Calculated properties

Within r²SCAN+rVV10, La3SnTe2 (Immm) is found to have a shear modulus of 30.6 GPa, a Young's modulus of 77.7 GPa, a Poisson ratio of 0.27, a density of 6.34 g/cm³, a hydrostatic bulk modulus of 55.8 GPa and a universal anisotropy index of 2.3.
Within r2SCAN, LaPt2Sn (P63/mmc) is found to have a shear modulus of 38.3 GPa, a Young's modulus of 103 GPa, a Poisson ratio of 0.34, a density of 12.1 g/cm³, a hydrostatic bulk modulus of 100 GPa and a universal anisotropy index of 0.23.
Within r²SCAN+rVV10, BSe (P-3m1) is found to have a shear modulus of 33.8 GPa, a Young's modulus of 82.5 GPa, a Poisson ratio of 0.22, a density of 4.53 g/cm³, a hydrostatic bulk modulus of 27.6 GPa and a universal anisotropy index of 19.
Cs3RuO3 (Cmcm) was studied in r²SCAN+rVV10, where its shear modulus equals 11.7 GPa, its Young's modulus equals 31.2 GPa, its Poisson ratio equals 0.34, its density equals 5.19 g/cm³, its hydrostatic bulk modulus equals 31.6 GPa and its universal anisotropy index equals 1.0.
TaZn (P4/mmm) was studied in r2SCAN, where its shear modulus equals 54.5 GPa, its Young's modulus equals 147 GPa, its Poisson ratio equals 0.35, its density equals 12.8 g/cm³, its hydrostatic bulk modulus equals 158 GPa and its universal anisotropy index equals 3.2.
Ba2Ag5Ga3 (P-4m2) was studied in r2SCAN, where its shear modulus equals 18.0 GPa, its Young's modulus equals 48.7 GPa, its Poisson ratio equals 0.35, its density equals 7.18 g/cm³, its hydrostatic bulk modulus equals 53.9 GPa and its universal anisotropy index equals 0.56.
Within r²SCAN+U, Mn2Ti3Sn(PO4)6 (R3) is found to have a shear modulus of 57.2 GPa, a Young's modulus of 151 GPa, a Poisson ratio of 0.32, a density of 3.43 g/cm³, a hydrostatic bulk modulus of 137 GPa and a universal anisotropy index of 0.08.
Mg3RhPd2In3 (P-62m) was studied in r2SCAN, where its shear modulus equals 28.7 GPa, its Young's modulus equals 77.6 GPa, its Poisson ratio equals 0.35, its density equals 7.32 g/cm³, its hydrostatic bulk modulus equals 80.6 GPa and its universal anisotropy index equals 1.2.
La2RhGe3 (P6/mmm) was studied in r2SCAN, where its shear modulus equals 51.9 GPa, its Young's modulus equals 130 GPa, its Poisson ratio equals 0.25, its density equals 7.24 g/cm³, its hydrostatic bulk modulus equals 85.9 GPa and its universal anisotropy index equals 0.19.
Within r2SCAN, YPt2Al (P63/mmc) is found to have a shear modulus of 50.1 GPa, a Young's modulus of 134 GPa, a Poisson ratio of 0.34, a density of 11.3 g/cm³, a hydrostatic bulk modulus of 136 GPa and a universal anisotropy index of 0.14.
Lu2BiO2 (I4/mmm) was studied in r2SCAN, where its shear modulus equals 37.1 GPa, its Young's modulus equals 96.6 GPa, its Poisson ratio equals 0.30, its density equals 10.3 g/cm³, its hydrostatic bulk modulus equals 79.2 GPa and its universal anisotropy index equals 1.3.
LaAu3F12 (R-3c) was studied in r2SCAN, where its shear modulus equals 10.4 GPa, its Young's modulus equals 28.3 GPa, its Poisson ratio equals 0.36, its density equals 5.98 g/cm³, its hydrostatic bulk modulus equals 29.8 GPa and its universal anisotropy index equals 2.5.
olivine Mg2SiO4 was studied in r2SCAN, where its shear modulus equals 83.8 GPa, its Young's modulus equals 208 GPa, its Poisson ratio equals 0.24, its density equals 3.23 g/cm³, its hydrostatic bulk modulus equals 130 GPa and its universal anisotropy index equals 0.21. In the lab, it shows a shear modulus of 81 GPa (olivine, 298 K), a Young's modulus of 201.39 GPa (forsterite), a Poisson's ratio of 0.239 (orthorhombic, polycrystal, 293 K), a density of 3.21 g/cm³ (olivine) and a bulk modulus of 128.8 GPa (ultrasonic).
ScIrF6 (R-3) was studied in r2SCAN, where its shear modulus equals 24.1 GPa, its Young's modulus equals 54.6 GPa, its Poisson ratio equals 0.13, its density equals 5.41 g/cm³, its hydrostatic bulk modulus equals 20.7 GPa and its universal anisotropy index equals 5.6.
Within r²SCAN+rVV10, Ag(NO3)2 (C2/c) is found to have a shear modulus of 7.0 GPa, a Young's modulus of 19.2 GPa, a Poisson ratio of 0.38, a density of 3.16 g/cm³, a hydrostatic bulk modulus of 14.9 GPa and a universal anisotropy index of 15.
Within r2SCAN, U2IrC2 (I4/mmm) is found to have a shear modulus of 60.3 GPa, a Young's modulus of 163 GPa, a Poisson ratio of 0.35, a density of 15 g/cm³, a hydrostatic bulk modulus of 178 GPa and a universal anisotropy index of 1.6.